Simulation summary

Compound, Space group, System, Functional, Remark, Result, experimental value
wurtzite GaP, P63mc, "neutral P interstitial, 36-atom cell, Ga-rich", MACE-MPA-0 (machine-learned potential), -, formation energy 3.4 eV, -
tetragonal Zr2CN (110) surface, "P4/mmm, No. 123", film thickness 13.8 Å, r2SCAN+SOC, -, WF 2.9 eV, -
orthorhombic InBr (indium(I) bromide), "Cmcm, No. 63", "2D sheet, 3 ML", HSE06@PBE, -, calculated electronic band gap 1.7 eV, "bulk InBr (Cmcm): band gap 2.13 eV (single crystal, 2 K, wavelength-modulated absorption)"
LiRh, P-6m2, "(11-20) surface, 5.3 Å film", DFT-PBEsol, -, calculated electronic band gap 0.0 eV, "bulk LiRh (P-6m2): band gap 0 eV (a metal, no gap)"
rhombohedral CdZnSeTe, "R3m, No. 160", -, PET-OMat-S (machine-learned potential), -, volume per atom 30 Å³ per atom, -
NbMoS4, C2/m, -, PBE+D3(BJ), -, lattice parameter a 24.36 angstrom; cell length b 3.232 angstrom; lattice parameter c 5.600 angstrom; mass per unit volume 4.904 g cm⁻³; ⟨dNN⟩ 2.416 angstrom; interaxial angle β in the conventional cell 103.1 deg, -
NiAs-type chromium monotelluride (10-10) surface, -, film thickness 3.5 Å, DFT (LDA), -, net magnetization 2.0 Bohr magnetons per atom, -
triclinic ZrVTeS7, "P1, No. 1", -, SevenNet-l3i5 (machine-learned potential), -, volume per atom 21 Å³ per atom, -
NiAuCu2In2, P3m1, -, DFT (r2SCAN), -, calculated electronic band gap 0.0 eV, -
hexagonal MoSSe, "P-6m2, No. 187", "tellurium substituting for sulfur, substituted fraction x = 1/8", PBE+D3(BJ), -, energy of substitution 1.1 eV, -
Ba2SnO4, -, "(001) film, about 13 Å thick", WC, -, VBM depth below vacuum 3.8 eV, -
KHS, P21/m, "(010) surface, 12.2 Å film", revPBE, doubtful: it includes the strain energy of another functional's geometry, γ_surf 0.1 J/m^2, -
tetragonal SrCaTi2O6, "I-42m, No. 121", "lanthanum substituting for calcium, substituted fraction x = 1/4", vdW-DF, doubtful, net spin magnetic moment per cell 0.007 Bohr magnetons; largest local spin magnetic moment μ_spin 0.001 Bohr magnetons, -
hexagonal MoB2 (molybdenum diboride), "P63/mmc, No. 194", -, RPBE, -, electronic density of states near the Fermi level (within about 0.4 eV) 0.293 states/eV per atom, -
tetragonal CoPtPdNi, "P4mm, No. 99", -, DFT-PBEsol, -, electronic density of states near the Fermi level (within about 0.2 eV) 1.123 states/eV per atom; average Fermi velocity 3.381 10⁵ m/s; degree of spin polarisation around EF -59.84 %; largest local spin magnetic moment μ_spin 1.903 Bohr magnetons, -
tetragonal Li3AgCl3Br (100) surface, "I4mm, No. 107", film thickness 10.3 Å, DFT-PBE, -, VBM depth below vacuum 5.9 eV, -